Calculated properties

InAl7N8 (P3m1), +1% biaxial strain in the (10-10) plane by revPBE → calculated E_g^dir 1.506 eV
GeSb2Te4 (R3m) by HSEsol → calculated E_g^dir 0.426 eV
N2OZr2 (Cc) by HSE06 → calculated E_g^dir 3.183 eV
CdMg2O4Zn (P3m1), at 1.5 GPa by GW (G0W0@PBEsol) → calculated E_g^dir 2.182 eV
MoSeTe (P-3m1), +1% biaxial strain in the (0001) plane by r2SCAN+rVV10 → calculated E_g^dir 1.228 eV
1T-HfSe2 by HSE06 → calculated E_g^dir 2.152 eV [measured: smallest direct gap = 2.02 eV (1T, reflectivity)]
Al3BN4 (Pm), at 6 GPa by HSE06@PBE → calculated E_g^dir 5.754 eV
Sn5S3Se7 (P3m1) by HSE06 → calculated E_g^dir 1.531 eV
HgMgO4Zn2 (Ima2) by PBEsol → calculated E_g^dir 0.167 eV
InAlSb2 (R3m), at 8 GPa by SCAN → calculated E_g^dir 1.203 eV
SnSi4C5 (I-4m2), -0.75% biaxial strain in the (001) plane by PBE0 → calculated E_g^dir 2.867 eV
K2TaNbO6 (Fm-3m), -2.4% biaxial strain in the (001) plane by HSE06 → calculated E_g^dir 3.148 eV
CdSe (P3221) by HSE06 → calculated E_g^dir 1.418 eV [measured: CdSe (hexagonal, P63mc): band gap = 1.7 eV]
Cd2PI (P3m1) by PBE → calculated E_g^dir 0.147 eV
GaAl2PAs2 (P3m1) by GW (G0W0@PBE) → calculated E_g^dir 2.288 eV
MgO6Sn5 (P3m1) by LDA → calculated E_g^dir 1.211 eV